Task: estimate the DFT-PBEsol result for the (001) surface of Mg4Co (C2/c) (11.7 Å film).
Answer: magnetic moment 0.14 μB per atom

Task: estimate the DFT-r2SCAN result for a (11-20)-oriented InMnGaF6 surface (P312) (slab thickness = 10.9 Å).
Answer: ionization energy 6.03 eV

Q: What does DFT-r2SCAN give for triclinic copper tungstate (remark: not the ground state)?
A: The largest spin moment on one atom is 0.705 μB.
In experiments on it, the ordered moment is 0.67 μB (triclinic cuproscheelite, for Cu).

Q: What does DFT-PBEsol give for the Pb(Al) defect in Ga3AlN2P2 (Amm2) (substituted fraction x = 1/4)?
A: The computed gap between filled and empty levels is 0.000 eV.

Q: What does PBEsol+D3(BJ) give for Cs2CaCl2I2 (I4/mmm)?
A: The bulk modulus is 21 GPa.

Q: What does DFT-HSE06 give for a (110)-oriented ScMnRh2 surface (Fm-3m) (slab thickness = 6.5 Å)?
A: The magnetic moment is 1.24 μB per atom.

Task: estimate the r2SCAN+SOC result for BaNb4O6 (P4/mmm).
Answer: density of states within about 0.4 eV of the Fermi level 0.231 states/eV per atom

Task: estimate the DFT-PBEsol result for a (010)-oriented In5P2As2Sb surface (Cm) (slab thickness = 8.6 Å).
Answer: electron affinity 3.96 eV